First-principles data

According to r²SCAN, tetragonal Ba$_{4}$GeP in P4/mmm (shear strain of +3.6% between the [110] and [001] directions) has a DOS near E$_{F}$ (about ±0.2 eV) of 0.629 states/eV per atom, a strain energy of 1.168 meV/atom and a tangential stress of 0.263 GPa.
According to GGA-PBEsol, orthorhombic TiTaNb$_{2}$ in Pmmm has a DOS near E$_{F}$ (about ±0.2 eV) of 1.603 states/eV per atom, a mean magnitude of the group velocity on the Fermi surface of 4.063 10⁵ m/s, a G$_{VRH}$ of 43.20 GPa, a Hill Young's modulus E$_{H}$ of 119.5 GPa, an orientationally averaged unscreened plasma frequency of 7.521 eV and an orientation-averaged ρλ product of 4.493 10⁻¹⁶ Ω m².
At the GGA-PBEsol level, orthorhombic Sr$_{2}$CoO$_{3}$ in Immm shows a longitudinal wave speed c$_{L}$ in a polycrystal of 5.822 km s⁻¹, a transverse acoustic velocity v$_{T}$ in polycrystalline form of 3.316 km s⁻¹ and a Debye temperature derived from elastic moduli of 457.3 K.
At the HSE level, monoclinic W$_{2}$TiC$_{2}$Si in Cm shows a DOS near E$_{F}$ (about ±0.2 eV) of 0.163 states/eV per atom.
According to evGW0@r2SCAN, triclinic Be$_{2}$Al$_{2}$Si$_{2}$P$_{3}$N$_{3}$ in P1 has a calculated bandgap of 1.96 eV.
At the MACE-MPA-0 (machine-learned potential) level, rhombohedral MgZn$_{4}$S$_{2}$Se$_{3}$ in R3m shows a bulk modulus K of 59 GPa.
At the GGA-PBEsol level, rhombohedral RbLuSe$_{2}$ in R$\bar{3}$m shows a volume of 28.5 Å^3/atom. Experiment gives it a volume of 29.06 Å³/atom (153 K, diffraction).
According to optB88-vdW, cubic RuPdAs in F$\bar{4}$3m has a DOS near E$_{F}$ (about ±0.2 eV) of 0.516 states/eV per atom and a mean magnitude of the group velocity on the Fermi surface of 5.692 10⁵ m/s.
According to PET-MAD-S 1.6 (machine-learned potential), trigonal Ga$_{2}$AlN$_{2}$As in P3m1 has a volume of 14.1 Å^3/atom.
According to WC, GeAlGaO4 in Cc (remark: doubtful: it includes the strain energy of another functional's geometry) has an E$_{mix}$ (ref. GeGa$_{2}$O$_{4}$ and GeAl$_{2}$O$_{4}$, both Ama2) of 5.071 meV/atom.
At the vdW-DF3-opt2 level, LaY4 in I4/m shows a volume of 32.2 Å^3/atom.
According to DFT-LDA, Ga5AlPN5 in P3m1 has a calculated bandgap of 0.00 eV.
According to PET-OMAD-S (machine-learned potential), tetragonal RuRhGa$_{2}$ in P4/mmm has a single-crystal elastic constant C44 of 99.48 GPa, a polycrystalline Poisson's ratio ν (Hill average) of 0.301, a longitudinal wave speed c$_{L}$ in a polycrystal of 5.498 km s⁻¹, a transverse acoustic velocity v$_{T}$ in polycrystalline form of 2.934 km s⁻¹ and a Debye temperature derived from elastic moduli of 411.9 K.
According to GGA-PBEsol, tetragonal CaLaLuZn in I4/mmm has a calculated bandgap of 0.00 eV.
At the r2SCAN+SOC level, tetragonal SrGaN in P4/nmm shows a calculated bandgap of 0.00 eV.
At the AM05 level, monoclinic Pb$_{7}$Sn$_{3}$ in C2/m (remark: doubtful: it includes the strain energy of another functional's geometry) shows an E$_{form}$ of 0.00 eV atom⁻¹.
According to GGA-PBEsol, InGa4AlNP5 in Cm has a volume of 19.3 Å^3/atom.
At the PBEsol+U level, Cs3VO2S2 in Imm2 (remark: doubtful) shows a m$_{e}$* of 1.79 m_e.
At the HSE level, monoclinic Sb$_{2}$SO$_{6}$ in C2/c (biaxially strained by -2.25% in the (010) plane) shows a calculated bandgap of 4.29 eV.
At the LC-ωPBE level, chalcopyrite ZnGeAs$_{2}$ in I$\bar{4}$2d (biaxially strained by +3.6% in the (110) plane) shows a calculated minimum direct band gap of 5.039 eV, a strain energy of 31.69 meV/atom and an average in-plane stress (tensile positive) of 6.291 GPa. In experiments on unstrained ZnGeAs2 (I-42d), the band gap is 1.15 eV.
At the PET-OMAD-S (machine-learned potential) level, tetragonal Hf$_{3}$GeO$_{8}$ in I$\bar{4}$2m (remark: without LO-TO splitting) shows an ω$_{max}$(Γ) of 736 cm^-1.
At the r²SCAN level, Mg4Hg3S6Se in R3m (at 1 GPa) shows a calculated minimum direct band gap of 0.617 eV.
According to PBEsol on HSE06 bands + spin-orbit coupling, trigonal Sr$_{3}$As$_{2}$ in P$\bar{3}$m1 has an isotropic average of the electron mobility at T = 300 K of 62.77 cm2/V·s, an electron mobility (⊥ c, 300 K) of 62.01 cm2/V·s, a mobility of electrons parallel to the c axis at T = 300 K of 64.28 cm2/V·s, a hole mobility at 300 K averaged over x, y and z of 56.22 cm2/V·s, a hole mobility perpendicular to the c axis at 300 K of 25.61 cm2/V·s and a hole mobility along the c axis at 300 K of 117.4 cm2/V·s.
According to evGW0@r2SCAN, orthorhombic Cu$_{2}$MgGeS$_{2}$Te$_{2}$ in Fmm2 (cell parameters taken from Cu$_{2}$CdGeS$_{2}$Te$_{2}$) has a calculated minimum direct band gap of 0.838 eV.
According to AM05, tetragonal Sr$_{4}$ZnTl in P4/mmm has a calculated bandgap of 0.00 eV.
According to MACE-MPA-0 (machine-learned potential), orthorhombic Cu$_{2}$SiS$_{3}$ in Imm2 has a G$_{VRH}$ of 32.11 GPa, a Hill Young's modulus E$_{H}$ of 84.75 GPa, a polycrystalline Poisson's ratio ν (Hill average) of 0.320, a longitudinal wave speed c$_{L}$ in a polycrystal of 5.560 km s⁻¹, a transverse acoustic velocity v$_{T}$ in polycrystalline form of 2.864 km s⁻¹ and a Debye temperature derived from elastic moduli of 365.9 K.
At the GGA-PBEsol level, rhombohedral Al$_{7}$P$_{5}$Sb$_{2}$ in R3m shows a frequency of the lowest Γ-point optical mode (negative values denote imaginary frequencies) of 35.24 cm^-1.
According to OFR2, trigonal Ba$_{3}$FeBi$_{2}$O$_{9}$ in P$\bar{3}$m1 (at a pressure of 6 GPa) has a DOS near E$_{F}$ (about ±0.4 eV) of 0.123 states/eV per atom, a spin polarization near the Fermi level of 21.30 % and a maximum local spin moment of 3.567 Bohr magnetons.
At the GGA-PBEsol level, MgZnK2F6 in Fm-3m shows an E$_{form}$ of -2.93 eV atom⁻¹.
According to GGA-PBEsol, monoclinic Lu$_{2}$Ge$_{2}$O$_{7}$ in C2/m has a bulk modulus K of 137 GPa.
According to r²SCAN, monoclinic LaHf$_{2}$Cd$_{3}$In$_{6}$ in C2/m (cell parameters taken from LaHf$_{2}$Zn$_{3}$In$_{6}$) has a frequency of the lowest Γ-point optical mode (negative values denote imaginary frequencies) of 68.10 cm^-1.
At the HSE level, tetragonal Cs$_{4}$TlI$_{4}$Cl in I4 (uniaxial [100] strain of +1.6%, laterally clamped) shows a mean nearest-neighbour distance of 3.477 Å, a smallest first-neighbour distance of thallium of 2.997 Å and a maximum first-shell Tl–neighbour separation r$_{max}$ of 2.997 Å.